Calculated properties

According to HSE06+D3(BJ), C6H8N2O2 [P21/c, #14] (under 4 GPa pressure) has a calculated minimum direct band gap of 3.175 eV and a hole conductivity effective mass (directional harmonic mean) of 1.896 m_e.
At the r2SCAN+D3(BJ) level, C6H3Cl3 [C2/c, #15] shows a calculated minimum direct band gap of 3.963 eV.
According to WC, Rb2I3BrF2 [I4mm] has a calculated minimum direct band gap of 1.104 eV.
According to DFT-PBEsol, C2 Hf1 Si1 [R3m, #160] ([0001] axis strained by +2.25%, remaining dimensions unchanged) has a calculated minimum direct band gap of 0.842 eV.
Experimentally, unstrained Cu2ZnGeSe4 (I-4) has a band gap of 1.38 eV (powder, diffuse reflectance). According to CAM-B3LYP, stannite Cu2ZnGeSe4 [I-42m, #121] (+1% biaxial strain parallel to (100)) has a calculated minimum direct band gap of 3.348 eV, a strain energy per atom of 1.177 meV per atom and an average in-plane stress (tensile positive) of 0.839 GPa.
At the DFT-PBEsol level, HfSi5N8 [I-4] (+3% biaxial strain in the (001) plane) shows a calculated minimum direct band gap of 2.980 eV.
At the HSE06+D3 level, C8H24In2N2 [P21/c, #14] (in the unit cell of C8H24Al2N2) shows a calculated minimum direct band gap of 5.505 eV.
At the r2SCANh level, Hg4ZnSeTe4 [I-4m2] shows a calculated minimum direct band gap of 0.195 eV.
At the LAK level, C1 Mg1 N2 [P63/mmc, #194] shows a calculated minimum direct band gap of 4.708 eV.
According to DFT-HSE06, ordered Sn0.5Ge0.5Se0.5Te0.5 [R3m, #160] (uniaxial strain ∥ [0001]: +1%) has a calculated minimum direct band gap of 0.598 eV.
At the HSEsol level, Ga4Al2PSb5 [P3m1] (+0.75% uniaxial strain along [1-100]) shows a calculated minimum direct band gap of 0.347 eV.
At the DFT-HSE06 level, Bi2 Ge3 O9 [P63/m, #176] (+0.5% biaxial strain parallel to (0001)) shows a calculated minimum direct band gap of 4.504 eV.
At the DFT-r2SCAN level, Br2 Ga1 I1 [P63/mmc, #194] (remark: doubtful: it relaxed to a cell whose proportions differ from the given one's by over 8%) shows a calculated minimum direct band gap of 1.438 eV.
According to DSH, F8 Tl1 V1 [Amm2, #38] has a calculated minimum direct band gap of 6.448 eV and a median optical excitation energy of 11.31 eV.
At the evGW0@r2SCAN level, Fe2P2N3Br3 [P1] (remark: doubtful) shows a calculated minimum direct band gap of 0.700 eV.
At the HSE03 level, Al2NP [Cm] shows a calculated minimum direct band gap of 1.315 eV.
At the DFT-HSE06 level, ordered Sc0.5Ga0.25Al0.25N [I-4, #82] shows a calculated minimum direct band gap of 4.167 eV.
At the EV93 level, Mg3Zn5S6Se2 [P3m1] shows a calculated minimum direct band gap of 2.364 eV.
At the CAM-B3LYP level, Cl6 Fr2 Te1 [Fm-3m, #225] (+2.4% biaxial strain parallel to (110)) shows a calculated minimum direct band gap of 6.338 eV and a median optical excitation energy of 12.20 eV.
According to LAK, Mg2 Pb3 S3 Se2 [Imm2, #44] (+2% biaxial strain parallel to (001)) has a calculated minimum direct band gap of 1.663 eV.
At the DFT-HSE06 level, Mg3S2Te [P-3m1] shows a calculated minimum direct band gap of 1.772 eV.
In experiments on Ba1 Nb2 O6 (C2221), the band gap is 3.77 eV (powder, diffuse reflectance). According to B3PW91, Ba1 Nb2 O6 [Pbcn, #60] has a calculated minimum direct band gap of 5.402 eV.
At the HSE06+D3 level, F2 H2 Sn1 [C2/c, #15] (under 2 GPa pressure) (remark: doubtful: it relaxed to a cell whose proportions differ from the given one's by over 8%) shows a calculated minimum direct band gap of 7.030 eV and a hole conductivity effective mass (directional harmonic mean) of 0.916 m_e.
According to HSE06+D3(BJ), H2 O3 Zn2 [P-3m1, #164] has a calculated minimum direct band gap of 3.346 eV.